Calculated properties

Within PET-MAD-S 1.6 (machine-learned potential), Zn2GaAl2 (I4/mmm) (remark: without LO-TO splitting) is found to have a top zone-centre optical mode of 341 cm^-1.
Within r2SCAN, Pb4Se2STe (Pm) (remark: doubtful: it relaxed to a cell whose proportions differ from the given one's by over 8%; without LO-TO splitting) is found to have a top zone-centre optical mode of 198 cm^-1.
Within r2SCAN, ZrV4Mo (F-43m) (remark: without LO-TO splitting) is found to have a top zone-centre optical mode of 332 cm^-1.
Within HSE06, orthorhombic VIr (remark: without LO-TO splitting) is found to have a top zone-centre optical mode of 393 cm^-1.
Ru3HgSiGe (I4/mmm) was studied in r2SCAN (remark: without LO-TO splitting), where its top zone-centre optical mode equals 332 cm^-1.
Within MACE-MPA-0+D3(BJ) (machine-learned potential), Ba2CuAgCd2S5 (Cm) (+0.75% biaxial strain in the (001) plane) (remark: without LO-TO splitting) is found to have a top zone-centre optical mode of 289 cm^-1.
Within MACE-MPA-0 (machine-learned potential), Ba2Cu3 (R-3m) (remark: without LO-TO splitting) is found to have a top zone-centre optical mode of 125 cm^-1.
Within r2SCAN, Hg3S2Te (I-4m2) (remark: without LO-TO splitting) is found to have a top zone-centre optical mode of 245 cm^-1.
Within r2SCAN, V2CrFe (Fm-3m) (remark: without LO-TO splitting) is found to have a top zone-centre optical mode of 311 cm^-1.
As measured, unstrained Bi2Te3 (tetradymite, R-3m) has a highest zone-centre phonon of 134 cm⁻¹ (Raman spectroscopy). alpha-Bi2Te3 (-1.2% uniaxial strain along [1-100]) was studied in rVV10 (remark: without LO-TO splitting), where its top zone-centre optical mode equals 134 cm^-1.
Within PET-MAD-S 1.6 (machine-learned potential), PbBe2ZnSe4 (Pm) (remark: without LO-TO splitting) is found to have a top zone-centre optical mode of 472 cm^-1.
HfNbRh6 (P4/mmm) was studied in PBEsol (remark: without LO-TO splitting), where its top zone-centre optical mode equals 232 cm^-1.
CdHgBe2Te4 (P3m1) was studied in PBEsol (remark: without LO-TO splitting), where its top zone-centre optical mode equals 479 cm^-1.
full-Heusler MnCo2Sn (+1.5% uniaxial strain along [110]) was studied in PBEsol (remark: without LO-TO splitting), where its top zone-centre optical mode equals 253 cm^-1.
In3GaPSb3 (Pm) (+1.5% shear strain between [001] and [010]) was studied in r2SCAN (remark: without LO-TO splitting), where its top zone-centre optical mode equals 284 cm^-1.
Within PBEsol, La2O2ClI (P4mm) (remark: without LO-TO splitting) is found to have a top zone-centre optical mode of 459 cm^-1.